Simulation summary

Pt4B3 in C2/c | r2SCAN meta-GGA | heat of formation -0.2 eV/atom
Ba₃Sc₂Te₂O₁₂ in Pn3̄m | r2SCAN meta-GGA | K0 148 GPa
Pt₄P in R3̄m | r2SCAN meta-GGA | V/N 16 Å³ per atom
InAlO₃ in R3̄ | HSE06 hybrid DFT | theoretical lowest direct bandgap 4.61 eV | mass per unit volume 6.03 g/cm^3 | energy above the lowest-energy combination of other phases 63 meV atom⁻¹
3C-SiC in F4̄3m | a fit to the RPA's screening (on r²SCAN's bands) | screening wave vector 1.43 Å⁻¹
CdSe3I2 in P-3 | r2SCAN meta-GGA | V/N 37 Å³ per atom
Ti6N5 in C2/m | DFT (PBEsol) | mass per unit volume 5.33 g/cm^3 | energy above the lowest-energy combination of other phases -37 meV atom⁻¹ | total density of states (TDOS) at EF 0.44 per eV per atom
Sc₉Ti₂Ta₂C₁₁ in P1̄, (1 1̄ 4)-oriented surface | r2SCAN meta-GGA | workfunction 3.9 eV
CaNdScO4 in Pnma | HSE06 hybrid DFT (remark: 4f levels left out) | theoretical lowest direct bandgap 4.75 eV | theoretical band gap with SOC 4.74 eV
MgSn2F9 in P-1 | r2SCAN meta-GGA | mass per unit volume 4.11 g/cm^3 | energy above the lowest-energy combination of other phases 26 meV atom⁻¹ | E_coh per atom 4.30 eV/atom
chalcopyrite AgInSe₂ | HSE06+D3 | theoretical energy band gap 1.0 eV [experimental value: band gap 1.22 eV (chalcopyrite, 300 K, optical absorption)]
Nb₃Sb₂Te₅ in Pn3̄m | r²SCAN+rVV10 | V/N 24 Å³ per atom
Ga4Se3S in P63mc, (11-20) surface | r2SCAN meta-GGA (remark: on (11−20), next to Ga and Se) | Ea(H₂* dissociation, r2SCAN) 0.53 eV | final-state energy for H₂ dissociation onto adjacent sites (r2SCAN) -0.37 eV
GeS in Pmn2₁ | r²SCAN+rVV10 | heat of formation -0.2 eV/atom [experimental value: GeS (Pnma): formation enthalpy -69 kJ/mol (298 K)]
Sr7LaIr4Ta4O24 in P1 | r2SCAN meta-GGA | heat of formation -2.7 eV/atom
InTaSe₂ in P6̄m2 | r2SCAN meta-GGA | V/N 24 Å³ per atom